Computed values

Compound	Symmetry	Method	Average volume per atom [Å³/atom]	measured
B1 lead telluride	-	revPBE	37	volume 33.60 Å³/atom (diffraction)
diamond cubic silicon	Fd-3m	modified Tersoff (force field)	20	volume 20.02 Å³/atom (diffraction)
rocksalt sodium chloride	-	PET-OMat-S (machine-learned potential)	23	volume 21.99 Å³/atom (293 K, diffraction)
AgPd2Sn	P-6m2	r2SCAN+rVV10+SOC	19	-